At the PET-OMat-S (machine-learned potential) level, CoSiTi in No. 189 (uniaxial strain ε = +2% along [1-100]) shows a volume of 13.1 Å3/atom. At the PBE level, Ge2ZrTiO6 in P4/mmm (at 4 GPa) shows a volume of 12.6 Å3/atom. According to RPBE, Zn3O4 in Fd-3m (-1.2% biaxial strain in the (111) plane) has a volume of 11.4 Å3/atom. At the AM05 level, MnNbP2 in No. 164 (at 4.5 GPa) shows a volume of 13.4 Å3/atom. According to PBE+D3, PbSiC2 in P-4m2 has a volume of 13.9 Å3/atom. At the PET-OMat-S (machine-learned potential) level, PbSi5 in No. 2 shows a volume of 23.2 Å3/atom. At the SevenNet-0 (machine-learned potential) level, Fe8Ni3Pt in No. 164 shows a volume of 11.9 Å3/atom. According to LDA, C4GeSi3 in No. 25 has a volume of 10.8 Å3/atom. At the PBE level, wurtzite copper(I) iodide shows a volume of 28.1 Å3/atom. When it is measured, the volume is 28.51 Å³/atom (diffraction). At the PBE level, AuSbSn2 in No. 164 shows a volume of 27.3 Å3/atom. At the r2SCAN+D3(BJ) level, fluorite-type AuGa2 shows a volume of 18.6 Å3/atom. In experiments on it, the volume is 18.57 Å³/atom (diffraction). According to optB86b-vdW, AsNbPTa in No. 44 has a volume of 16.7 Å3/atom. At the rev-vdW-DF2 level, Ge3Si in No. 156 (+2.4% (0001) biaxial strain) shows a volume of 24.0 Å3/atom. At the r2SCAN level, Cd2OS in No. 123 (+0.5% (110) biaxial strain) shows a volume of 16.9 Å3/atom. According to MACE-MPA-0 (machine-learned potential), Cd3HgMg2Te6 in No. 8 (+3% (100) biaxial strain) has a volume of 36.8 Å3/atom. At the PBEsol level, Mg2SiO4 in P-3m1 shows a volume of 10.5 Å3/atom. In the lab, Mg2SiO4 (Pnma) shows a volume of 10.34 Å³/atom (diffraction).